Neutral Hg_Cd (site 2 of 4) in ordered Cd0.8Hg0.2Se0.4Te0.6 [Imm2] (pure-element reservoirs, 30-atom supercell) was studied in PET-OMat-S (machine-learned potential), where its defect formation enthalpy ΔHf equals 0.74 eV.

Within PET-OMAD-S (machine-learned potential), the (11-20) surface of InAl2As3 [P3m1] (6.2 Å film) is found to have a surface energy σ of 0.69 J/m2.

Within PET-OMAD-S (machine-learned potential), Cd4MgZnSe2Te4 [P3m1] is found to have a C44 of 12.96 GPa, a maximum phonon frequency at Γ (simulation cell) of 283.6 cm-1 and a mixing enthalpy with respect to P3m1 Cd2ZnSeTe2 and P3m1 Cd2MgSeTe2 of -19.78 meV atom⁻¹.

Within PET-OMAD-S+D3(BJ) (machine-learned potential), BiSbS3 [Cm] is found to have a formation energy from the elements of -0.41 eV/atom.

Within MACE-MPA-0+D3(BJ) (machine-learned potential), a sheet of ordered W0.5Mo0.5Te1.5Se0.5 is found to have an E_mix (reference: WMoSe4 and WMoTe4 sheets of the same type) of 10.57 meV atom⁻¹.

N_C (next to 4 Si) in TiSi2C3 [P63mc] (16.7% N substitution) was studied in DFT-PBEsol (remark: doubtful), where its total spin moment per cell equals 0.284 μB and its largest on-site spin moment equals 0.214 μB.

Within DFT-HSE06, the (10-10) face of 2H-AlP (16.7 Å thick film) is found to have a VBM depth below vacuum of 6.15 eV.

The (100) surface of ZrO2 [Pca21] (5.3 Å film) was studied in HSE06@PBE, where its electron affinity (EA) equals 2.87 eV. In experiments on ZrO2 (phase not stated), the electron affinity is 2.07 eV.

Within PW91, the (100) face of orthorhombic PtSi [Pnma] (11.2 Å thick film) is found to have a density of states within about 0.2 eV of the Fermi energy of 0.279 states/eV per atom.

The (110) surface of Ni2GeSi [Pmm2] (6.9 Å film) was studied in MACE-MPA-0 (machine-learned potential), where its surface energy σ equals 0.83 J/m2.

Cu_Zn (site 2 of 2) in ordered Cd0.5Zn0.5O [P3m1] (1 of 8 replaced) was studied in DFT-PBE, where its total spin moment per cell equals 1.062 μB and its largest on-site spin moment equals 0.565 μB.

Neutral v_O (next to 2 Nb) in CsNbWO6 [Imma] (36-atom supercell) was studied in DFT-PBEsol, where its largest on-site spin moment equals 0.162 μB.

Within rev-vdW-DF2, the (001) face of MoGe2 [Pnma] (4.3 Å thick film) (remark: doubtful: it includes the strain energy of another functional's geometry) is found to have a surface energy σ of 2.34 J/m2.

Within r2SCAN+SOC, a sheet of Sn3SSe5 (remark: doubtful) is found to have a CBM effective mass of 0.34 mₑ.

Within PET-OMat-S+D3(BJ) (machine-learned potential), ordered Cd0.75Zn0.25Se0.5Te0.5 [P3m1] is found to have a formation energy from the elements of -0.42 eV/atom.

Within DFT-PBE, Cd3ZnSe4 [Pmm2] is found to have a lattice parameter a of 4.285 Å, a b of 8.604 Å, a unit-cell parameter c of 6.089 Å, a crystallographic density Dx of 5.314 g/cm3, a mean nearest-neighbour (NN) spacing of 2.584 Å and an avg. distance from Se to its 4 NNs of 2.634 Å.

Mn_Co in costibite CoSbS [Pmn21] (1 of 8 replaced) was studied in DFT-PBEsol, where its substitution energy E_sub equals 0.41 eV.

Within PBE+D3(BJ), neutral Mo_i in TaMo2ReS8 [Pmm2] (pure-element reservoirs, 24-atom supercell) is found to have a defect formation enthalpy ΔHf of 2.15 eV.

NaLaHf2O6 [Imm2] was studied in DFT-r2SCAN (remark: doubtful), where its mh* (harmonic average over directions) equals 1.923 mₑ.

Neutral v_As in ordered GaAs0.25Sb0.75 [R3m] (32-atom supercell) was studied in DFT-PBEsol, where its average nearest-neighbor outward relaxation at the defect site equals -0.325 Å and its maximum atomic displacement in the host lattice equals 1.152 Å.

Within DFT-PBEsol, alpha-MnSO4 is found to have a largest on-site spin moment of 4.093 μB. In the lab, MnSO4 (Cmcm) shows an ordered moment of 4.8 μB (for Mn, at 4.2 K, by neutron diffraction, on a polycrystal).

cubic SrZrO3 [Pm-3m] was studied in LDA+U, where its polycrystalline longitudinal sound velocity equals 7.502 km/s, its shear sound speed (polycrystalline) equals 4.248 km/s and its θD^el equals 586.9 K.

Within DFT-PBE, Mg_Li (next to 2 Br and 4 Cl) in ordered LiCl0.5Br0.5 [P4/mmm] (1 of 16 replaced) is found to have a lattice parameter a of 3.807 Å, a unit-cell parameter c of 5.459 Å, a mean dopant-site bond length (CN = 6) of 2.857 Å and a volumetric strain based on volume per atom of 3.918 %.

The (10-10) face of GaN (8.3 Å thick film) was studied in r2SCAN+D4 (remark: doubtful: it includes the strain energy of another functional's geometry), where its surface energy σ equals 2.08 J/m2.